First-principles data

As measured, BN (hexagonal layered, P63/mmc) has a smallest direct gap of 6.36 eV (film, 300 K, photocurrent excitation spectroscopy). According to WC, the (11-20) surface of w-BN (P63mc) (8.9 Å film) has a calculated min. direct gap of 4.189 eV. At the r2SCAN+D3(BJ) level, Cd3SSe2 (I-4m2) (remark: doubtful: it includes the strain energy of another functional's geometry) shows a ΔHf of -0.75 eV per atom. At the GGA-PBEsol level, the (11-20) surface of CdSnPAs (R3m) (6.4 Å film) shows a γ_surf of 0.52 J/m^2. At the DFT-LDA level, substitutional Zn (ZnLi) in hcp Li (P63/mmc) (1 in 36) shows a substitution energy E_sub of -0.22 eV. According to GGA-PBEsol, the (100) surface of NaAlGe (P4/nmm) (12.4 Å film) has a vacuum work function of 3.33 eV. At the r²SCAN level, P substituting for As (site 4 of 4) in In3GaAs4 (R3m) (1 in 16) shows a unit-cell edge length a of 4.236 Å, a c-axis length of 41.52 Å, a ⟨d⟩ from the doped site to its 4 NNs of 2.516 Å and a relative change in mean atomic volume of -0.688 %. At the DFT-LDA level, InGaSSe (R3m) shows a ΔHf of -0.55 eV per atom. At the DFT-LDA level, a neutral As vacancy in As2Si3O9 (P63/m) (28-atom cell, from the pure elements) (remark: doubtful: it includes the strain energy of another functional's geometry) shows a formation energy E_f of 8.36 eV. According to HSE06@PBE, the (100) surface of Ga2AlPAs2 (I-4m2) (7.9 Å film) has an E_vac − E_CBM of 3.84 eV. According to PBE+D3, a two-dimensional (2D) nanosheet of Sb2Se2Te (R-3m) (2 layers) has a cleaving energy of 0.35 J/m^2. At the rSCAN level, a two-dimensional (2D) nanosheet of BiSbSe2Te (P2/m) (2 layers) shows an E_vac − E_CBM of 4.73 eV. According to PBE+D3(BJ), ordered W0.75Mo0.25Te2 (Pm) has a unit-cell edge length a of 6.276 Å, a unit cell dimension b of 3.480 Å and a c-axis length of 13.40 Å.